Simulation summary

compound & symmetry & functional & volume [Å³ per atom] & expt. \\
\hline
TaSe3 & P6_3/mcm & r2SCAN+rVV10 & 24.4 & - \\
Pr2AlRhO6 & R-3 & DFT (r2SCAN) & 11.5 & - \\
Ta3Fe3BP2 & P-62m & DFT (r2SCAN) & 12.4 & - \\
CdGeN2 & Pca2_1 & DFT (r2SCAN) & 13.1 & - \\
HgWO4 & I4_1/a & r2SCANh & 13.0 & HgWO4 (C2/c): volume 13.47 Å³/atom (295 K, diffraction) \\
Ru2OsRh2Ir3 & Cmmm & DFT (PBE) & 14.2 & - \\
Li2SrP4O12 & C2 & hybrid DFT (HSE06) & 13.6 & - \\
K2TiF6 & P6_3mc & hybrid DFT (HSE06) & 15.8 & K2TiF6 (P-3m1): volume 14.63 Å³/atom (diffraction) \\
Tl7Sb6S13 & R-3 & DFT (r2SCAN) & 26.6 & - \\
CrPd3Zn2 & P4/mmm & DFT (PBE) & 14.5 & - \\
V4Rh7Ga4 & P-43m & DFT (r2SCAN) & 14.2 & - \\
Ba5PdTlPb & Fmmm & DFT (r2SCAN) & 41.4 & - \\
Y3Mg3Ga2Si & P-62m & DFT (r2SCAN) & 22.3 & - \\
Mn2RuGa & F-43m & DFT (r2SCAN) & 13.9 & - \\
BaSbO2(OH)3 & P1 & r2SCAN+rVV10 & 10.7 & - \\
Hf3Zr2SnSb3 & Cmcm & DFT (r2SCAN) & 21.9 & - \\